First-principles data

HfTiS4, sheet, on the lattice of HfTiSe4 by GGA-PBEsol (remark: doubtful) → effective mass of electrons 0.44 m_0
ordered SnS1.8Se0.2, 2D sheet, +3% biaxial strain in its plane by r2SCAN meta-GGA (remark: doubtful) → electron affinity (EA) 5.34 eV
Fe7Co in Cmmm by GGA-PBE → D(E) averaged from about 0.2 eV below to about 0.2 eV above E_F 0.872 states/eV per atom, spin polarization near the Fermi level 32.66 %, largest on-site spin moment 2.397 μB
ordered Y3Sc0.5In0.5N4 in C2/m, +2.25% uniaxial strain along [001] by r2SCAN+rVV10 → effective mass of electrons 0.28 m_0
Ta3SbS10 in P4mm by GGA-PBEsol → formation energy from the elements -0.29 eV atom⁻¹
ordered Ga0.5Sc0.5N in P-4m2, on the lattice of GaAlN2 by GGA-PBEsol → ⟨d_NN⟩ 1.898 angstrom, mean distance between the scandium site and the 4 closest atoms 1.972 angstrom
zincblende gallium antimonide by PBE0 → calculated E_g 1.38 eV; vs lab value: band gap = 0.81 eV (zincblende, 4 K)
LaYGa2O6 in R32 by GGA-PBE → formation energy from the elements -2.65 eV atom⁻¹
ordered FeGe0.25Si0.75 in R3 by PET-OMat-S (machine-learned potential) → shear modulus (VRH average) 122.7 GPa, VRH Young's modulus 304.8 GPa, elastic modulus C11 363.3 GPa, elastic modulus C12 114.9 GPa, elastic modulus C13 108.5 GPa, elastic modulus C33 379.4 GPa
Heusler TiFe2Sn in Fm-3m, -1.5% biaxial strain in the (001) plane, other dimensions held by PET-OMAD-S (machine-learned potential) → lowest zone-centre optic mode frequency (negative when imaginary) 236.0 cm-1
ordered Sn0.5Ge0.5O2 in I4_1md, +1.5% biaxial strain in the (001) plane by revPBE+D3 → atomic volume 11.6 Å^3/atom
ordered Mg0.5Zn0.5Te in P-4m2, +3% biaxial strain in the (001) plane by PET-MAD-S 1.6 (machine-learned potential) → strain-induced change in total energy 7.698 meV per atom, average in-plane stress (tensile positive) 1.298 GPa
C54-titanium disilicide, +2% biaxial strain in the (001) plane by GGA-PBE → atomic volume 14.7 Å^3/atom; vs lab value: unstrained TiSi2 (Fddd): volume = 14.14 Å³/atom (diffraction)
K2GaBO4 in F-43m, at 5 GPa by PET-OMAD-S (machine-learned potential) → atomic volume 13.0 Å^3/atom
HfZr4C2N3 in R-3m, +3.6% uniaxial strain along [0001] by r2SCAN+rVV10 → D(E) averaged from about 0.2 eV below to about 0.2 eV above E_F 0.255 states/eV per atom
TaWMoN3 in R3, -0.75% biaxial strain in the (0001) plane by PET-MAD-S 1.6 (machine-learned potential) → strain-induced change in total energy 2.031 meV per atom, average in-plane stress (tensile positive) -4.194 GPa
manganese telluride in P6_3/mmc by HSEsol (remark: not the ground state) → net magnetization 2.20 Bohr magnetons per atom
Ca2ZnP2 in I4/mmm by PBEsol+D3(BJ) → atomic volume 23.6 Å^3/atom
Cd3SnSe3Te in P3m1 by PET-OMAD-S (machine-learned potential) (remark: without LO-TO splitting) → top zone-centre optical mode 179 cm-1
WMnO4 in Cmmm by GGA-PBE (remark: without LO-TO splitting) → top zone-centre optical mode 673 cm-1; vs lab value: WMnO4 (P2/c): highest zone-centre phonon = 885 cm⁻¹ (Raman and IR spectroscopy)
B1 potassium chloride, at 4 GPa by HSE06@PBE → calculated E_g 7.03 eV; vs lab value: KCl (Fm-3m) at ambient pressure: band gap = 8.7 eV (single crystal, direct)
TiV2NbO8 in Cmmm, +2.4% biaxial strain in the (100) plane by HSE06 hybrid DFT → largest on-site spin moment 1.185 μB
Sn2GeC in Pmm2 by PBE+D3(BJ) → calculated E_g 0.00 eV
TaWC2 in R-3m, +2.25% shear strain between [11-20] and [0001] by DFT-LDA → ⟨d_NN⟩ 2.162 angstrom, distance from tungsten to the closest atom in its first coordination shell 2.156 angstrom, maximum first-shell bond length around tungsten 2.197 angstrom